DFT results

compound & symmetry & case & theory & remark & heat of formation [eV atom⁻¹] & experiment \\
\hline
Ti2W5 & R-3m & - & r²SCAN & - & -0.07 & - \\
ordered Hf1.5Zr0.5NiGeSi & Cm & - & SevenNet-l3i5 (machine-learned potential) & - & -0.84 & - \\
Ca4 Cu1 & P-421c & - & GGA-PBEsol & - & 0.02 & - \\
ordered PbSi0.5Ge0.5O3 & Fm-3m & - & HSE06 & - & -1.60 & - \\
Ge4 Mo1 Ru1 & P21/m & - & OFR2 & doubtful: it includes the strain energy of another functional's geometry & -0.09 & - \\
Cu2 S3 Si1 & Cmc21 & - & LDA & doubtful: it includes the strain energy of another functional's geometry & -0.54 & - \\
Au1 In1 Te2 & I-42m & - & optPBE-vdW & doubtful: it includes the strain energy of another functional's geometry & -0.22 & - \\
Nb3 Te4 & P63/m & - & GGA-PBEsol & - & -0.51 & - \\
Ni1 Si1 & Pmmn & - & PET-OMat-S (machine-learned potential) & - & -0.45 & Ni1 Si1 (Pnma): formation enthalpy = -85.772 kJ/mol, or -0.44448 eV/atom \\
Bi1 O4 P1 & Cmcm & - & MACE-MPA-0+D3(BJ) (machine-learned potential) & - & -2.20 & Bi1 O4 P1 (monoclinic, P21/c): formation enthalpy = -1173 kJ/mol, or -2.026 eV/atom \\
Ni1 Rh1 V1 Zn1 & P4mm & - & r²SCAN & - & -0.31 & - \\
LiSrAs & Pnma & - & GGA-PBEsol & - & -1.05 & - \\
Ba2Mg6Si3 & P-62m & - & GGA-PBEsol & - & -0.25 & - \\
S1 Se1 Ta1 & R3m & freestanding sheet, 1 layer & rev-vdW-DF2 & - & -0.92 & - \\
Hf2 S4 Se2 V1 & C2/m & - & SevenNet-l3i5 (machine-learned potential) & doubtful: it includes the strain energy of another functional's geometry & -1.21 & - \\
YTaO4 & I41md & - & vdW-DF-cx & doubtful: it includes the strain energy of another functional's geometry & -3.41 & YTaO4 (M' monoclinic, P2/c): formation enthalpy = -2067 kJ/mol (powder, 298 K, oxide melt solution calorimetry with literature oxide enthalpies) \\
BiSbSe2Te & P21/m & sheet, 1 layer & r2SCAN+D3(BJ) & - & -0.21 & - \\
MgZnS2 & Cm & - & SevenNet-0 (machine-learned potential) & - & -1.10 & - \\
Mo4 V1 W8 & R-3m & - & PET-OMat-S (machine-learned potential) & - & -0.04 & - \\
Bi1 Br2 Ca8 Sb1 Te4 & C222 & - & r2SCAN+D4 & doubtful: it includes the strain energy of another functional's geometry & -1.76 & - \\
Al5P2Sb3 & R3m & - & rMS-RPBEl & doubtful: it includes the strain energy of another functional's geometry & -0.28 & - \\
ordered HfSe1.25Te0.75 & Pm & freestanding sheet, 1 layer & r2SCAN+D3(BJ) & - & -1.24 & - \\
Ti8Ga4CN3 & P-3m1 & - & GGA-PBEsol & - & -1.23 & - \\
CaPt3Al2 & P6/mmm & - & PET-OMat-S (machine-learned potential) & - & -1.04 & - \\
Mg2Hg4Se5S & P1 & - & r²SCAN & - & -0.65 & - \\
ordered BaMgAl0.25Ga0.75 & I4mm & - & PET-OMAD-S (machine-learned potential) & - & -0.27 & - \\
Mo1 O4 Sr1 & P21/c & - & r2SCAN+rVV10 & - & -2.75 & Mo1 O4 Sr1 (I41/a): formation enthalpy = -1549 kJ/mol (298 K, Kubaschewski's thermochemical tables) \\
As2 Mo1 & C2/m & - & OFR2 & doubtful: it includes the strain energy of another functional's geometry & -0.28 & - \\
Fe4Pd2Pt3 & Fmm2 & - & r2SCAN+rVV10 & doubtful: it includes the strain energy of another functional's geometry & -0.19 & - \\
Al1 Mg3 Zn1 & C2/m & - & PET-OMat-S (machine-learned potential) & - & 0.01 & - \\
Mg3 O5 Sr1 Zn1 & Cm & - & MACE-MPA-0 (machine-learned potential) & - & -2.46 & - \\
Ni4 Pt8 Ta3 V1 & I222 & - & r2SCAN+rVV10 & doubtful: it includes the strain energy of another functional's geometry & -0.58 & - \\